## ordered LaIn$_{0.5}$Ga$_{0.5}$ (Fm$\bar{3}$m, no. 225)
PBEsol results
bulk modulus: 56 GPa

## AsP (P3m1), sheet, 1 layer
LDA results
remark: doubtful
ionization energy: 6.08 eV

## VMoN2 (P-6m2), (11-20) surface, 8.4 Å film
HSE12s results
work function: 4.68 eV

## Mn5Co3 (Cmmm), neutral Co vacancy (next to 2 Co and 10 Mn), 32-atom cell, Mn-rich
PET-OMat-S (machine-learned potential) results
formation energy: 2.14 eV

## body-centered cubic V
PBEsol results
volume: 12.9 Å³ per atom
lab value: volume 13.86 Å³/atom (diffraction)

## Fe4ZnGa (C2/m), (010) surface, 6.0 Å film
r2SCAN results
surface energy: 1.99 J/m²

## GdTlS2 (R-3m), neutral S vacancy, 28-atom cell, from the pure elements
MACE-MPA-0 (machine-learned potential) results
formation energy: 3.54 eV

## HfZr$_2$C$_3$, (10$\bar{1}$0) surface slab, slab thickness ca. 11 Å, Miller indices {211} in the underlying cubic lattice, B substitution at the outermost C positions
PBEsol results
density of states within about 0.2 eV of the Fermi level: 0.292 states/eV per atom